ZnRuY (P-6m2) / vdW-DF2 / volume: 20.8 A^3/atom
CaSrNI (P-3m1) / DFT-PBEsol / B0: 51 GPa
CaSr2BN3 (P4/mmm) / hybrid DFT (HSE06) / volume: 16.6 A^3/atom
Nb6TeSe (Pm-3) / PET-OMAD-S (machine-learned potential) / volume: 17.3 A^3/atom
NbCsCl6 (R-3m) / DFT (r2SCAN) / unit-cell parameter a: 6.924 angstrom / unit-cell parameter c: 18.86 angstrom / density: 2.789 g/cc / average nearest-neighbor distance: 2.556 angstrom
Cs2GeCl5Br (I4mm), +0.8% uniaxial strain along [110] / PBEsol+D3 / volume: 28.3 A^3/atom
Cu4AuLi5 (Cmmm) / DFT (r2SCAN) / heat of formation: -0.12 eV per atom
HgAuCsTe2 (Cmme) / MACE-MPA-0 (machine-learned potential) / heat of formation: -0.51 eV per atom
ZnCoY2C (P4/mmm) / hybrid DFT (HSE06) / volume: 17.8 A^3/atom
Pb3SnGe4Si4 (P1) / vdW-DF2 (remark: doubtful: it includes the strain energy of another functional's geometry) / heat of formation: 0.27 eV per atom
ordered In0.75Ga0.25As (P-4m2), +1.5% (110) biaxial strain, out-of-plane dimension fixed / DFT (r2SCAN) / strain energy: 4.791 meV atom⁻¹ / half-trace of the in-plane stress tensor (compression negative): 1.764 GPa
V4C3 (R-3m) / vdW-DF2 / density of states within about 0.2 eV of the Fermi energy: 0.514 states/eV per atom
Ti2Ge3C5 (R3m) / DFT (r2SCAN) (remark: without LO-TO splitting) / highest-frequency Γ mode without LO–TO splitting: 764 1/cm
NbMg4PN6 (Cm) / DFT (r2SCAN) / static dielectric constant: 9.6
WN (Cm) / DFT (r2SCAN) / volume: 10.9 A^3/atom [experimental value: WN (P-6m2): volume 10.23 Å³/atom (diffraction)]
AlZrSe (P4/nmm) / optB88-vdW / volume: 20.0 A^3/atom
RuTa3N4 (P-3m1), keeping the Mo3RuN4 lattice / DFT-PBEsol / 300 K lattice-scattering resistivity in the basal plane: 35.54 uOhm cm / phonon-limited electrical resistivity ρc at room temperature: 176.4 uOhm cm / electron-phonon coupling strength λ: 0.916 / mean free path le of conduction electrons at room temperature: 3.838 nm
InSrN (P4/nmm) / hybrid DFT (HSE06) (remark: without LO-TO splitting) / highest-frequency Γ mode without LO–TO splitting: 630 1/cm
Cs2NaCdF6 (Fm-3m) / N12 / volume: 17.9 A^3/atom
Ti2N2S (P-3m1) / DFT-PBEsol / B0: 182 GPa
Hg2CdS3 (Cc) / DFT-PBEsol / heat of formation: -0.35 eV per atom
LaYCu2Si2 (P-3m1) / DFT (r2SCAN) / c-axis resistivity–mean free path product: 55.59 10⁻¹⁶ Ω m²
InY5 (P4/mmm) / hybrid DFT (HSE06) / volume: 31.5 A^3/atom
ZrPt3S4Se4 (P3m1) / revTPSS (remark: doubtful: it includes the strain energy of another functional's geometry) / mixing energy relative to PtSSe and ZrSSe in the P3m1 structure: 62.53 meV atom⁻¹